Calculated properties

Si2SnGe (#25) was studied in GFN1-xTB (tight binding), where its volume equals 24.7 Å³/atom.
Within DFT (PBEsol), Zn2SeTe (#31) is found to have a volume of 25.1 Å³/atom.
Within DFT-LDA, Sn6SiGeO16 (#71) is found to have a volume of 10.8 Å³/atom.
As measured, LaGaO3 (R-3c) has a volume of 11.91 Å³/atom (diffraction). Within PBE+D3, rhombohedral LaGaO3 (#167) is found to have a volume of 12.1 Å³/atom.
Within PET-OMat-S (machine-learned potential), CoNi2Si6 (#164) is found to have a volume of 13.1 Å³/atom.
Within PET-MAD-S 1.6+D3(BJ) (machine-learned potential), BeTe (F-43m) is found to have a volume of 22.2 Å³/atom.
BiSbTe3 (#166) was studied in PET-OMat-S+D3(BJ) (machine-learned potential), where its volume equals 33.0 Å³/atom.
AgAlSeS (#24) was studied in DFT (PBEsol), where its volume equals 22.3 Å³/atom.
Within PET-OMat-S (machine-learned potential), Zr4CN3 (C2/m) is found to have a volume of 12.4 Å³/atom.
Within r2SCAN meta-GGA, MgZn3O4 (#221) is found to have a volume of 9.6 Å³/atom.
Experiment gives MgS (Fm-3m) a volume of 17.61 Å³/atom (diffraction). Within DFT-LDA, MgS (#136) is found to have a volume of 22.9 Å³/atom.
Within DFT (PBEsol), Si3C2Ge (#156) is found to have a volume of 13.7 Å³/atom.
Within MACE-MPA-0 (machine-learned potential), Ru5Rh2 (#12) is found to have a volume of 14.1 Å³/atom.
Sr4SeS3 (#221) was studied in PET-OMAD-S+D3(BJ) (machine-learned potential), where its volume equals 26.4 Å³/atom.
TlYS2 (#166) was studied in DFT (PBEsol), where its volume equals 25.0 Å³/atom.
Pb2MgSeTe2 (#107) was studied in r2SCAN meta-GGA, where its volume equals 30.4 Å³/atom.
Measurements on Au (Fm-3m) find a volume of 16.96 Å³/atom (diffraction). Within DFT (PBE), Au is found to have a volume of 18.2 Å³/atom.
Within DFT-LDA, rock-salt HfC (Fm-3m) is found to have a volume of 12.0 Å³/atom.
Within PET-OMat-S+D3(BJ) (machine-learned potential), In2GaSe3 (#8) is found to have a volume of 27.6 Å³/atom.
WMoSi4 (P4/mmm) was studied in PET-OMat-S (machine-learned potential), where its volume equals 13.6 Å³/atom.
Nb2CN (#166) was studied in DFT (PBEsol), where its volume equals 10.8 Å³/atom.
Within PBE+D3(BJ), In4TeSSe2 (#8) is found to have a volume of 30.1 Å³/atom.
Within DFT (PBE), Al2CTe (#160) is found to have a volume of 19.6 Å³/atom.
Within DFT (PBE), Au3In3Sb2 (Pmm2) is found to have a volume of 26.3 Å³/atom.